magnesium tin nitride (P3m1) by SevenNet-l3i5 (machine-learned potential) -> shear modulus (Hill average) 51.80 GPa, Young's modulus (Hill average) 133.6 GPa, elastic constant C11 189.7 GPa, elastic constant C12 86.13 GPa, elastic constant C13 57.78 GPa, elastic constant C33 174.8 GPa
ordered GaSb$_{0.25}$As$_{0.75}$ (P-43m) by PET-MAD-S 1.6+D3(BJ) (machine-learned potential) -> shear modulus (Hill average) 38.37 GPa, Young's modulus (Hill average) 95.27 GPa, elastic constant C11 96.53 GPa, elastic constant C12 43.92 GPa, elastic constant C44 49.41 GPa, Poisson's ratio (Hill average) 0.242
hcp Al (P63/mmc) by MEAM (force field) -> shear modulus (Hill average) 32.17 GPa, Young's modulus (Hill average) 84.84 GPa, elastic constant C11 129.4 GPa, elastic constant C12 60.14 GPa, elastic constant C13 49.89 GPa, elastic constant C33 124.8 GPa; vs measured: Al (Fm-3m): shear modulus 26.1 GPa; Al (fcc, Fm-3m): Young's modulus 68.9 GPa
CuCoNi (I4mm) by SevenNet-l3i5 (machine-learned potential) -> shear modulus (Hill average) 78.91 GPa, Young's modulus (Hill average) 208.5 GPa, elastic constant C11 342.4 GPa, elastic constant C12 94.80 GPa, elastic constant C13 160.8 GPa, elastic constant C33 236.0 GPa
Ga$_{2}$AlPAs$_{2}$ (I-4m2) by GFN1-xTB (tight binding) -> shear modulus (Hill average) 31.79 GPa, Young's modulus (Hill average) 81.53 GPa, elastic constant C11 111.5 GPa, elastic constant C12 28.78 GPa, elastic constant C13 47.71 GPa, elastic constant C33 90.68 GPa
ordered CdSe$_{0.5}$S$_{0.5}$ (P-4m2) by r²SCAN+rVV10 -> shear modulus (Hill average) 15.20 GPa, Young's modulus (Hill average) 41.94 GPa, elastic constant C11 84.65 GPa, elastic constant C12 37.84 GPa, elastic constant C13 52.60 GPa
mercury(II) chloride (R-3m) by rev-vdW-DF2 -> shear modulus (Hill average) 4.06 GPa, Young's modulus (Hill average) 11.47 GPa, elastic constant C11 41.94 GPa, elastic constant C12 28.78 GPa, elastic constant C13 13.02 GPa
ZrWS$_{2}$Se$_{2}$ (Pm) by GFN1-xTB (tight binding) (remark: doubtful: it relaxed to a cell whose proportions differ from the given one's by over 8%) -> shear modulus (Hill average) 21.40 GPa, Young's modulus (Hill average) 56.48 GPa
SnSi3 (P3m1) by GFN1-xTB (tight binding) -> shear modulus (Hill average) 30.97 GPa, Young's modulus (Hill average) 81.52 GPa, elastic constant C11 116.4 GPa, elastic constant C12 51.39 GPa, elastic constant C13 45.33 GPa, elastic constant C33 151.4 GPa
LiBeP (P4/nmm), lattice parameters set to LiBeAs values by WC (remark: doubtful) -> shear modulus (Hill average) 34.81 GPa, Young's modulus (Hill average) 81.73 GPa, elastic constant C11 124.4 GPa, elastic constant C12 4.92 GPa, elastic constant C13 11.21 GPa, elastic constant C33 78.97 GPa
hexagonal cadmium telluride by GGA-PBEsol -> shear modulus (Hill average) 13.81 GPa, Young's modulus (Hill average) 37.31 GPa, elastic constant C11 61.06 GPa, elastic constant C12 35.02 GPa, elastic constant C13 28.24 GPa, elastic constant C33 71.35 GPa; vs measured: CdTe (F-43m): shear modulus 14.2 GPa, Young's modulus 36.5 GPa (polycrystal, 298 K, hot-pressed)
tin(IV) nitride (I-43d) by PET-OMAD-S (machine-learned potential) -> shear modulus (Hill average) 42.04 GPa, Young's modulus (Hill average) 110.0 GPa, energy relative to the P31c structure 2.58 meV/atom, Poisson's ratio (Hill average) 0.308, Vickers hardness (empirical estimate) 6.348 GPa, longitudinal speed of sound in a polycrystal 4.767 km/s; vs measured: Sn3N4 (Fd-3m): nanoindentation hardness 13 GPa (polycrystal, load 0.003 N, nanoindentation); Sn3N4 (γ, spinel, Fd-3m): shear modulus 64 GPa (nanoindentation)